crystal; symmetry; system; theory; remark; volume [Å³/atom]; experimental value
cubic BaTiO3; Pm-3m; at 4 GPa; LDA; -; 12.1; BaTiO3 (Pm-3m) at ambient pressure: volume 13.14 Å³/atom (298 K, diffraction)
MnNiAl2; P4/mmm; -; LDA; -; 11.8; -
Pb₃F₅Br; Cmc2₁; external pressure of 4.5 GPa; rSCAN; -; 17.2; -
KTe₂O₆; Fd3̄m; -; r2SCAN; -; 15.5; KTe2O6 (C2/m): volume 14.34 Å³/atom (diffraction)
ordered W₀.₇₅Mo₀.₂₅Se₂; Pmm2; -; CHGNet 0.3.0+D3(BJ) (machine-learned potential); -; 20.0; -
hcp Cu; -; -; r2SCAN; -; 11.5; Cu (Fm-3m): volume 11.58 Å³/atom (diffraction)
RbScTa₂O₆; I4̄2m; -; r2SCAN; -; 12.4; -
Al₃P₂As; P3̄m1; +3% isotropic strain within the (0001) plane; GFN1-xTB (tight binding); -; 17.5; -
H; P63/mmc; -; rev-vdW-DF2; doubtful; 12.4; -
MoPt2Si3; Pmc21; -; rev-vdW-DF2; -; 14.9; volume 14.57 Å³/atom (293 K, diffraction)
Sr₃CoIrO₆; R3̄c; -; CHGNet 0.3.0 (machine-learned potential); -; 13.9; -
2H-WSe₂; -; external pressure of 6 GPa; rev-vdW-DF2; -; 18.8; WSe2 (P63/mmc) at ambient pressure: volume 20.26 Å³/atom (diffraction)